First-principles data

compound  space group  case  method  remark  heat of formation [eV/atom]  experiment
cubic MnTe2  Pa-3  -  PBE  -  -0.1  formation enthalpy -125 kJ/mol (at 298 K, from electromotive forces at 300–450 K)
GaAl4As4P  I-4  -  SevenNet-l3i5+D3(BJ) (machine-learned potential)  -  -0.4  -
tetragonal Al2CoNi  P4/mmm  -  r²SCAN  -  -0.6  -
collapsed tetragonal As2CaFe2  -  -  PBEsol  -  -0.6  -
monoclinic AlGa2N8Nb3  Pm  -  SevenNet-l3i5 (machine-learned potential)  -  -0.6  -
tetragonal Bi3K5Sr2  I4/mmm  -  PBEsol  -  -0.5  -
Li2AgSn  Fm-3m  -  LDA  -  -0.4  -
gamma-InSe  -  ultrathin sheet, 1 monolayer  r²SCAN+D3(BJ)  doubtful: it includes the strain energy of another functional's geometry  -0.6  -
rhombohedral AsCdGeP  R3m  -  MACE-MPA-0 (machine-learned potential)  -  0.1  -
monoclinic BaO2Sn  P21/c  -  PBE  -  -2.1  -
monoclinic ordered ZrSe1.5S0.5  Cm  ultrathin sheet, 1 monolayer  LDA  -  -1.4  -
tetragonal Au3MoPt3W  I4mm  -  PBEsol  doubtful: it includes the strain energy of another functional's geometry  0.3  -
cubic NiSiV  F-43m  -  MACE-MPA-0 (machine-learned potential)  -  -0.3  -
Sb4Se3Te3  C2/m  -  PET-OMAD-S (machine-learned potential)  -  -0.2  -
NaAg2In3S6  C2/m  -  LDA  doubtful: it includes the strain energy of another functional's geometry  -0.6  -
Hf2TiGeO8  P2  -  PBEsol  -  -3.0  -
TaSn3Se8  C2/m  sheet, 1 layer  r²SCAN+D3(BJ)  -  -0.4  -
orthorhombic HfNbO8W2  Pmmm  -  r²SCAN  doubtful: it includes the strain energy of another functional's geometry  -2.5  -
rhombohedral ordered Hg0.2Zn0.8S  R3m  -  PET-MAD-S 1.6 (machine-learned potential)  -  -0.8  -
Sn3GeS6Se2  P1  -  r²SCAN+D3(BJ)  -  -0.5  -
tetragonal CaOPbSr2  P4/mmm  -  PBEsol  -  -1.5  -
Ba2SrCaTi4O12  I4/mmm  -  PBEsol  -  -3.2  -
orthorhombic Bi2Se3  Pnma  -  PBE  -  -0.4  Bi2Se3 (R-3m): formation enthalpy -33.5 kcal/mol (298 K, high-temperature calorimetry)
tetragonal C5TaZr4  I4/mmm  -  PBEsol  -  -0.9  -